Task: estimate the r2SCAN+rVV10 result for Heusler-type Mn3Si.
Answer: formation energy per atom -0.24 eV/atom
Experiment gives Mn3Si (Fm-3m) a formation enthalpy of -137 kJ/mol, or -0.356 eV/atom (298 K).

Task: estimate the PBE result for 1T-ZrSe2 (remark: the highest of several in any direction).
Answer: LO phonon frequency at Γ 249 1/cm

Task: estimate the PBEsol result for L12 FeNi3 (Pm-3m).
Answer: modulus of elasticity in shear (isotropic) 110 GPa, orientation-averaged Young's modulus 283 GPa, isotropic Poisson's ratio 0.291, C11 317 GPa, C12 180 GPa and C13 180 GPa
When FeNi3 (Pm-3m) is measured, the C11 is 250.8 GPa (rectangular parallelepiped resonance) and the C12 is 148 GPa (298 K).

Task: estimate the PBEsol result for AlB2-type TbB2.
Answer: unit-cell edge length a 3.275 Å and unit-cell parameter c 3.866 Å
Experiment gives TbB2 (P6/mmm) a = 3.29, c = 3.878 Å (AlB2 type).

Task: estimate the r2SCAN+D3 result for rutile SnO2.
Answer: longitudinal sound velocity 7.03 km s⁻¹, S-wave velocity VS 3.78 km s⁻¹ and TD 534 K
In the lab, SnO2 (P42/mnm) shows a longitudinal speed of sound of 6.95 km/s (cassiterite, mean value for mineral), a transverse speed of sound of 3.809 km/s (single crystal, Voigt-Reuss-Hill average of ultrasonic elastic constants) and a Debye temperature of 570 K.

Task: estimate the r2SCAN result for fluorite CdF2 (Fm-3m) (remark: without LO-TO splitting).
Answer: top zone-centre optical mode 313 1/cm
When it is measured, the highest zone-centre phonon is 315 cm⁻¹ (300 K, Raman scattering).

Task: estimate the r2SCAN+D3 result for hexagonal ReB4 (P63/mmc).
Answer: average volume per atom 7.9 Å^3/atom

Task: estimate the PBE0 result for rhombohedral Cs4PbBr6 (remark: the highest of several in any direction).
Answer: LO phonon frequency at Γ 124 1/cm